Simulation summary

* rhombohedral CuS [No. 160]: DFT (PBE) ρ 5.06 g/cm^3, formation energy with respect to competing phases 149 meV per atom, cohesive energy per atom 3.34 eV atom⁻¹, density of states at the Fermi level 0.73 per eV per atom [lab value: CuS (P63/mmc): cohesive energy = 668 kJ/mol, or 3.46 eV per atom (heats of formation); CuS (covellite, P63/mmc): density = 4.682 g/cm³ (298 K, X-ray density)]
* orthorhombic CrNiRh [No. 65], treated as non-magnetic: r2SCAN meta-GGA theoretical band gap 0.00 eV
* Sr2CoO4 [Ama2]: r²SCAN+U theoretical band gap 1.79 eV
* Li2SiAs2 [P212121]: r2SCAN meta-GGA E$_{f}$ -0.54 eV atom⁻¹
* orthorhombic NbPSe [No. 71]: r²SCAN+rVV10 V/N 17.4 Å^3/atom [lab value: volume = 17.15 Å³/atom (diffraction)]
* tetragonal Sr$_{2}$FeOsO$_{6}$: r²SCAN+U ρ 7.05 g/cm^3, formation energy with respect to competing phases -72 meV per atom
* MgTi3N [Pm-3m]: DFT (PBE) bulk elastic modulus 140 GPa
* hexagonal LuNi$_{3}$Zn$_{2}$ [No. 191]: r2SCAN meta-GGA bulk elastic modulus 141 GPa